## Ag2O (Pnma)
r2SCAN results
volume: 14 Å³ per atom
experiment: Ag2O (Pn-3m): volume = 17.50 Å³/atom (diffraction)

## iron cobalt silicide (Fe<sub>6</sub>CoSi) (P4/mmm), +0.5% biaxial strain in the (110) plane
PBEsol results
volume: 11 Å³ per atom